r2SCAN gives orthorhombic Cu2FeGeSe4 (Pmn21, No. 31) (remark: not the ground state) a maximum site-projected spin moment of 3.362 μ_B.
HSE06 gives orthorhombic Y3Co3Sn (Cmcm, No. 63) (remark: doubtful: the cell isn't fully relaxed) a calculated bandgap of 0.00 eV.
LDA predicts that cubic NaBaZnBi (F-43m, No. 216) (in the unit cell of NaBaHgBi) has a calculated minimum direct band gap of 0.665 eV.
PET-MAD-S 1.6 (machine-learned potential) gives rhombohedral ordered Hf1.5Zr0.5C (R-3m, No. 166) a Voigt–Reuss–Hill shear modulus of 65.82 GPa, a Young's modulus (Voigt–Reuss–Hill average) of 163.6 GPa, an elastic stiffness coefficient c11 of 259.3 GPa, an elastic stiffness coefficient c12 of 48.93 GPa, an elastic stiffness coefficient c13 of 35.21 GPa and an elastic stiffness coefficient c33 of 205.3 GPa.
PET-MAD-S 1.6 (machine-learned potential) predicts that hexagonal Sn4CdTe5 (P-6m2, No. 187) has a V/N of 38.7 Å³ per atom.
HISS+SOC predicts that triclinic C8H21NO4S (P-1, No. 2) has a calculated bandgap of 8.59 eV.
HSE06 gives trigonal Al3Cu3SeS5 (P31m, No. 157) a V/N of 17.0 Å³ per atom.
PBEsol gives monoclinic Ag2HgSiS3Te (Cm, No. 8) ((010)-plane biaxial strain: +2%) (remark: doubtful: the gap is so narrow that the bands may be crossed or inverted) a calculated minimum direct band gap of 0.266 eV.
WC gives hexagonal LaFe2Ga (P63/mmc, No. 194) a net magnetization of 0.89 μB per atom.
rVV10 gives monoclinic MnAt2 (C2/m, No. 12) a hole effective mass (harmonic mean over directions) of 0.520 mₑ and a maximum site-projected spin moment of 4.483 μ_B.
r²SCAN+rVV10 gives Fe3Si (Fm-3m) a V/N of 11.0 Å³ per atom. As measured, Fe3Si (Fm-3m) has a volume of 11.34 Å³/atom (diffraction).
r²SCAN+D3(BJ)-ATM+SOC gives tetragonal WAl4 (I4/m, No. 87) a density of states N(E) averaged over approximately EF ± 0.2 eV of 0.461 states/eV per atom.
rSCAN predicts that trigonal SnCd2STe2 (P-3m1, No. 164) has a density of states N(E) averaged over approximately EF ± 0.2 eV of 0.144 states/eV per atom.
PBEsol predicts that tetragonal Co3Al (P4/mmm, No. 123) has a calculated bandgap of 0.00 eV.
PBEsol predicts that tetragonal BeMg4Te5 (I-4, No. 82) has a calculated bandgap of 2.45 eV.
r²SCAN+D3(BJ) gives Ta2MoTe3S3 (Cm) a V/N of 22.8 Å³ per atom.
PET-OMAD-S+D3(BJ) (machine-learned potential) predicts that monoclinic C5FeO5 (C2/c, No. 15) (at a pressure of 1.5 GPa) has a lowest zone-center optical phonon frequency (negative if imaginary) of -25.51 cm⁻¹.
PBEsol predicts that hexagonal NaMg5 (P6/mmm, No. 191) has an elastic stiffness coefficient c33 of 63.71 GPa, an elastic stiffness coefficient c44 of 18.63 GPa, a polycrystalline Poisson's ratio ν (Hill average) of 0.220, a speed of sound (longitudinal, polycrystalline) of 5.801 km/s, a speed of sound (shear waves, polycrystal) of 3.475 km/s and a Debye temperature (elastic) of 383.4 K.
r2SCAN gives Pd6AlSb (Cmmm) a density of states N(E) averaged over approximately EF ± 0.4 eV of 0.435 states/eV per atom and a total energy with respect to the P4/mmm-ordered phase of 8.045 meV per atom.
WC gives tetragonal Co2Ag3Al3 (P4/mmm, No. 123) a net magnetization of 0.11 μB per atom.
SevenNet-l3i5 (machine-learned potential) gives monoclinic Cd2ZnO2Cl2 (C2/m, No. 12) a V/N of 18.2 Å³ per atom.
PBE+U gives Au2Ni2V2O11 (C2/m) a calculated band gap on the k-point mesh, which may exceed the true gap (0 if below 0.1 eV) of 0.00 eV.
PBEsol predicts that monoclinic Cr2TaZrC4 (P2/m, No. 10) (remark: not the ground state) has a net magnetization of 0.36 μB per atom.
PBEsol gives tetragonal Ru4IrCoSi2 (P-4m2, No. 115) (in the unit cell of Fe4IrCoSi2) a density of states N(E) averaged over approximately EF ± 0.2 eV of 1.267 states/eV per atom, a degree of spin polarisation around EF of -23.69 % and a maximum site-projected spin moment of 1.113 μ_B.